Crystal & Symmetry & System & Method & Remark & Result & measured \\
\hline
Fe3Ni2Si3 & P63/mcm & - & r2SCAN & - & largest atomic moment 2.30 μB; magnetisation 0.00 T; size of the spin polarisation at Fermi level 0.00 %; lead of parallel spins over the best other order -23 meV per magnetic atom & - \\
Ag$_2$GaBO$_4$ & Pc & - & r2SCAN & - & net magnetic moment 0.00 μB/atom & - \\
LiCuAl$_2$S$_4$ & Pc & - & r2SCAN & - & density 2.76 g/cm³; energy above competing phases 8 meV/atom; cohesive energy 4.27 eV/atom & - \\
BiP9 & P21/m & (021) surface & r2SCAN & - & surface energy 0.07 J/m2 & - \\
CaSi$_4$O$_9$ & C2 & - & r2SCAN & - & formation energy -3.05 eV/atom & - \\
half-Heusler MgNiSb & F$\bar{4}$3m & - & r2SCAN+rVV10 & - & volume 18.1 Å³/atom & - \\
GaAsO4 & C2/m & - & HSE06 & - & net magnetic moment 0.00 μB/atom & - \\
Ta$_2$Nb$_5$B$_4$C$_4$ & Immm & - & r2SCAN & - & shear modulus 202 GPa; Young's modulus 494 GPa & - \\
HfTi$_4$N$_4$ & I4/m & face: (0 0 1) & r2SCAN & - & mean surface energy of the equilibrium shape 1.60 J/m²; share of the equilibrium shape on its main form of face 66 %; flatness of the equilibrium shape 1.02; elongation of the equilibrium shape 1; sphericity of the equilibrium shape 0.81; formation energy of a 5 nm particle -1.601 eV per atom & - \\
Sc2WO6 & C2/c & - & r2SCAN & - & theoretical band gap 2.92 eV & - \\
(100) ordered Ta$_{1.5}$Nb$_{0.5}$Ni surface & Fmm2 & spin-unpolarized & r2SCAN & - & surface energy 2.87 J/m2 & - \\
InGaAs2 & F-43m & - & r2SCAN+rVV10 & - & net magnetic moment 0.00 μB/atom & - \\
Ag3SbS3 & P212121 & - & r2SCAN & - & formation energy -0.20 eV/atom & Ag3SbS3 (R3c): formation enthalpy -141 kJ/mol, or -0.2088 eV/atom (powder, 298 K, EMF with solid electrolyte) \\
CsNaLiAlO$_3$ & Cc & F$_\text{O}$ & the study of a defect in HSE06 (on r2SCAN's structures) & - & defect's donor level by HSE06, below the conduction-band bottom 0.08 eV; defect's deepest level by HSE06, from the nearer band edge 0.08 eV & - \\
La$_2$AlN$_3$ & C2/c & V$_\text{N}$[0], N-rich limit & r2SCAN & - & formation energy 3.64 eV & - \\
CsMg$_4$B$_3$N$_6$ & C2/m & - & r2SCAN & - & volume 14.9 Å³/atom & - \\
lanthanum monoxide & P3m1 & - & r2SCAN+rVV10 & - & formation energy -3.01 eV/atom & - \\
(10$\bar{1}$4) CuCoAl$_2$O$_6$ surface & R3 & - & r2SCAN+U & - & surface energy 1.59 J/m2 & - \\
Bi3Ga5O12 & Ia-3d & - & r2SCAN & with most of the surface rearranged & mean surface energy of the equilibrium shape 1.03 J/m²; flatness of the equilibrium shape 1; elongation of the equilibrium shape 1; sphericity of the equilibrium shape 0.95; formation energy of a 5 nm particle -1.681 eV per atom & - \\
ZrSeS & P$\bar{3}$m1 & - & r2SCAN & - & density 4.41 g/cm³; energy above competing phases 6 meV/atom; cohesive energy 5.39 eV/atom & - \\
Hf$_{26}$N$_{35}$ & C2/m & - & r2SCAN & the magnetic order is undecided & net magnetic moment 0.01 μB/atom & - \\
Ga$_5$O$_6$N & P6$_3$mc & H$_\text{i}$ & a hydrogen-like model (on r2SCAN+rVV10's band mass) & a hydrogen-like estimate & interstitial hydrogen's donor level below the conduction-band bottom, by HSE06 0.05 eV; defect's deepest level by HSE06, from the nearer band edge 0.05 eV & - \\
α-tungstic oxide & P4/nmm & - & r2SCAN & - & formation energy -2.30 eV/atom & WO3 (yellow, P21/c): formation enthalpy -840 kJ/mol (298 K) \\
(121) CdAsP surface & I2$_1$2$_1$2$_1$ & - & r2SCAN & - & surface energy 0.59 J/m2 & - \\